{"compound": "Ge2Ni2Pd", "space_group": "Pm", "system": "(010) slab, 5.5 Å film", "method": "HSE06 hybrid DFT", "density of states within about 0.2 eV of the Fermi level [states/eV per atom]": 0.458}
{"compound": "Mn3NaO6", "space_group": "C2/m", "system": "(100) slab, 9.4 Å film", "method": "DFT (PBEsol)", "net magnetic moment [μB per atom]": 0.9}
{"compound": "AgAsIn2Se2", "space_group": "I-4m2", "system": "(100) slab, 8.5 Å film", "method": "HSE06 hybrid DFT", "electron affinity [eV]": 4.5}
{"compound": "CHfNZr", "space_group": "I-4m2", "system": "(100) slab, 9.2 Å film", "method": "DFT (PBEsol)", "work function [eV]": 3.1}
{"compound": "MgNY3", "space_group": "R-3c", "system": "(10-10) slab, 7.9 Å film", "method": "r2SCAN+D3(BJ)", "work function [eV]": 2.9}
{"compound": "GaN2SnZr4", "space_group": "P-6m2", "system": "V(N)⁰ center, 32-atom cell", "method": "optB88-vdW", "density of states within about 0.4 eV of the Fermi level [states/eV per atom]": 0.513}
{"compound": "La5PSb4", "space_group": "I4/mmm", "method": "PET-MAD-S 1.6 (machine-learned potential)", "elastic constant C44 [GPa]": 24.33, "Poisson's ratio (Hill average)": 0.220, "longitudinal speed of sound in a polycrystal [km/s]": 3.961, "transverse speed of sound in a polycrystal [km/s]": 2.374, "elastic Debye temperature [K]": 242.3}
{"compound": "magnesium cyanamide (MgCN2)", "space_group": "R-3m", "system": "(10-10) slab, 5.6 Å film", "method": "DFT (PBEsol)", "remark": "doubtful: the cells may differ in a second way, such as a distortion that only some of them made, so their differences needn't come from the stated change", "electron affinity [eV]": 4.1}
{"compound": "CuF4Na2", "space_group": "P21/c", "system": "(010) slab, 9.2 Å film", "method": "r2SCAN meta-GGA", "electron affinity [eV]": 3.8}
{"compound": "Al2As3B", "space_group": "Imm2", "system": "(010) slab, 11.4 Å film", "method": "LAK", "ionization potential [eV]": 4.9}
{"compound": "Ag2InSr5", "space_group": "Fmmm", "system": "V(In)⁰ center, 32-atom cell, from the pure elements", "method": "HSE06 hybrid DFT", "remark": "doubtful: it includes the strain energy of another functional's geometry", "formation energy [eV]": 1.6}
{"compound": "BiBrMnSe2", "system": "(001) slab, about 13 Å thick", "method": "DFT (PBEsol)", "remark": "not the ground state", "net magnetic moment [μB per atom]": 1.0}
{"compound": "Ag2Au3Zn2", "space_group": "C2/m", "method": "HSE06 hybrid DFT", "density of states within about 0.4 eV of the Fermi level [states/eV per atom]": 0.213}
{"compound": "MgGa2S2Se2", "space_group": "P1", "method": "TASK", "hole mass (harmonic mean over directions) [m_e]": 0.935}
{"compound": "Zr6AlC4", "space_group": "P21/m", "system": "neutral C vacancy (site 1 of 2), 44-atom cell", "method": "r2SCAN meta-GGA", "density of states within about 0.4 eV of the Fermi level [states/eV per atom]": 0.377}
{"compound": "Au3C6CsK2", "space_group": "C2/m", "method": "r2SCAN meta-GGA", "hole mass (harmonic mean over directions) [m_e]": 0.709, "energy of mixing from CsAuC2 and KAuC2 in the P4/mmm structure [meV/atom]": 14.71}
{"compound": "Ni2SnZr", "space_group": "P63/mmc", "system": "(11-20) slab, 10.6 Å film", "method": "DFT (PBEsol)", "surface energy [J/m²]": 1.9}
{"compound": "ecandrewsite (zinc metatitanate)", "system": "(10-11) slab, 12.5 Å film", "measured": "bulk ZnTiO3 (R-3): band gap 3.1 eV", "method": "HSE06 hybrid DFT", "calculated band gap [eV]": 4.7}
{"compound": "GePtRh", "space_group": "F-43m", "system": "(110) slab, 10.1 Å film", "method": "DFT-LDA", "remark": "doubtful: it includes the strain energy of another functional's geometry", "surface energy [J/m²]": 1.9}
{"compound": "Ga5PtSc3", "space_group": "P-62m", "system": "(10-10) slab, 5.7 Å film", "method": "HSEsol", "calculated band gap [eV]": 0.0}
{"compound": "Co5IrV6", "space_group": "Immm", "method": "HSE06 hybrid DFT", "net magnetic moment [μB per atom]": 1.0}
{"compound": "IrSrTi", "space_group": "P4/nmm", "system": "Ti-site vanadium, 1 in 8", "method": "PET-OMat-S (machine-learned potential)", "substitution energy [eV]": 0.9}
{"compound": "CaGeIr2Ti", "space_group": "I-4m2", "system": "V(Ti)⁰ center, 25-atom cell", "method": "HISS", "density of states within about 0.4 eV of the Fermi level [states/eV per atom]": 0.406}
{"compound": "Co4Hf3Si6Zr3", "space_group": "Amm2", "system": "Fe(Co) center (site 2 of 2), 1 in 12", "method": "r2SCAN+rVV10", "remark": "doubtful: it includes the strain energy of another functional's geometry", "substitution energy [eV]": 0.6}
{"compound": "BaLa2Ni2O8Sr", "space_group": "Amm2", "measured": "LaSr0.5Ba0.5NiO4 (alloy, I4/mmm): Debye temperature 368 K (calorimetric, T^3 term of specific heat below 16 K)", "method": "PET-OMAD-S (machine-learned potential)", "elastic Debye temperature [K]": 390.4}
{"compound": "Ag5Al6AuSc6", "space_group": "P3", "method": "r2SCAN meta-GGA", "density of states within about 0.4 eV of the Fermi level [states/eV per atom]": 0.413, "energy of mixing from ScAuAl and ScAgAl in the P-62c structure [meV/atom]": -3.197}
{"compound": "SSeTe6Zn8", "space_group": "Pmm2", "system": "V(Te)⁰ center (site 2 of 3), 32-atom cell, from the pure elements", "method": "DFT (PBEsol)", "formation energy [eV]": 2.9}
{"compound": "GeN2Sr", "space_group": "P21/c", "method": "HSE06 hybrid DFT", "volume [Å³ per atom]": 15}
{"compound": "In5Rh2Zn", "space_group": "P42/m", "system": "Zn(In)⁰ center (2-fold site), 32-atom cell", "method": "BEEF-vdW", "density of states within about 0.4 eV of the Fermi level [states/eV per atom]": 0.331}
{"compound": "Cu4Pd8Y", "space_group": "C2/m", "system": "V(Pd)⁰ center (14-fold site), 26-atom cell, from the pure elements", "method": "r2SCAN+D3(BJ)", "remark": "doubtful: it includes the strain energy of another functional's geometry", "formation energy [eV]": 1.7}
{"compound": "Co2Sc2Zn", "space_group": "Immm", "system": "(100) slab, 9.8 Å film", "method": "DFT (PBEsol)", "calculated band gap [eV]": 0.0}
{"compound": "CaScSe2", "system": "(100) slab, about 8 Å thick ({110} on the underlying cubic axes)", "method": "TASK", "calculated band gap [eV]": 0.0}